Simulation summary

formula & space group & case & method & remark & result & expt. \\
\hline
Al1 H6 Nd1 & R$\bar{3}$m, no. 166 & (11$\bar{2}$0) surface plane, 6.3 Å film & HSE06 & - & largest spin moment on one atom 2.847 μB & - \\
Cd1 Se1 Te7 Zn7 & P1, no. 1 & - & PBEsol & - & calculated widest gap near the Fermi level 0.877 eV; calculated gap between filled and empty levels 0.877 eV & - \\
Ge4Si & Cm & neutral Ge vacancy (site 2 of 8), 50-atom cell, Ge-rich & r2SCAN & - & formation energy 3.16 eV & - \\
Cu4 Ge1 S8 Ti1 Zn2 & Pm, no. 6 & - & HSE06 & - & median energy of the optical transitions 6.186 eV; energy of mixing from Cu2ZnTiS4 and Cu2ZnGeS4 in the Pmn21 structure 0.846 meV/atom & - \\
Sc4Cu4PO7 & Cm & close pair & r2SCAN & - & net spin moment of the cell 1.999 μB; largest spin moment on one atom 0.203 μB & - \\
Pt1 Ru1 Ta2 & I4/mmm, no. 139 & - & HSE06 & - & density of states within about 0.4 eV of the Fermi level 0.580 states/eV per atom & - \\
Nb1 Te4 W1 & Cm, no. 8 & 2D form, 1 layer & rev-vdW-DF2 & - & work function 5.17 eV & - \\
Al5 Co1 & I4/mcm, no. 140 & neutral Co vacancy defect, 24-atom cell & HSE06 & - & density of states within about 0.4 eV of the Fermi level 0.272 states/eV per atom & - \\
lanthanum scandate & P2$_1$/m, no. 11 & - & HSE06 & - & calculated smallest direct gap 5.410 eV & LaScO3 (Pnma): band gap = 6.0 eV (onset of optical conductivity) \\
D019 Mg$_3$Y & - & neutral Mg self-interstitial, 24-atom cell & r2SCAN & - & density of states within about 0.4 eV of the Fermi level 0.602 states/eV per atom & - \\
C1 N2 Ru1 Ta2 & Pm, no. 6 & - & r2SCAN & - & lattice constant a 5.042 Å; lattice constant b 2.925 Å; lattice constant c 5.269 Å; density 12.08 g/cm³; mean distance to the nearest neighbour 2.025 Å; mean distance from Ru to its 6 nearest neighbours 2.222 Å & - \\
Ag1 F1 O1 & C2/m, no. 12 & - & r2SCAN & - & volume 14.3 Å³ per atom & - \\
zinc aluminate spinel & - & - & PBEsol0 & - & calculated widest gap near the Fermi level 6.618 eV; calculated gap between filled and empty levels 6.618 eV & - \\
antifluorite magnesium germanide & Fm$\bar{3}$m, no. 225 & - & HSE06 & - & volume 21.6 Å³ per atom & - \\
Cl4 Na1 O1 Ta1 & C2/m, no. 12 & 2D form, 1 layer & optB88-vdW & - & electron effective mass 1.08 electron masses & - \\
O5 Si1 V2 & I4$_1$/amd, no. 141 & vanadium-site Cd, 1 in 8 & r2SCAN & - & net spin moment of the cell 13 μB; largest spin moment on one atom 1.762 μB & - \\
Al5 Ga1 Ni6 & Cmmm, no. 65 & (010) surface plane, 18.3 Å film & HISS & - & density of states within about 0.2 eV of the Fermi level 0.286 states/eV per atom & - \\
Pt3 Se10 Ti2 & C2/m, no. 12 & 2D form, 2 layers & EV93 & - & calculated smallest direct gap 0.224 eV & - \\
Pd1 Pt1 Zr6 & I4/mmm, no. 139 & (100) surface plane, 11.7 Å film & PBEsol & - & surface energy 1.77 J/m² & - \\
Br1 Mg1 Sb1 Se2 & - & (110)-oriented slab, about 11 Å thick (on the ordered crystal's own axes), with I for the outermost Br & mBEEF & - & calculated band gap 1.83 eV & - \\
Al3 Co2 Cu1 & P4/mmm, no. 123 & (110) surface plane, 6.0 Å film & r2SCAN & doubtful & magnetic moment 0.24 μB per atom & - \\
Ir1 Nb2 Pd1 & P4/mmm, no. 123 & - & PET-MAD-S 1.6 (machine-learned potential) & - & formation energy -0.45 eV per atom & - \\
S1 Te1 W1 & P$\bar{6}$m2, no. 187 & neutral W vacancy defect (next to 6 S), 24-atom cell, from the pure elements & LDA & doubtful: it includes the strain energy of another functional's geometry & formation energy 5.78 eV & - \\
Pd1 Sb1 Sr1 & P6$_3$/mmc, no. 194 & neutral Sb self-interstitial, 24-atom cell & r2SCAN & - & largest shift of a host atom 1.565 Å & - \\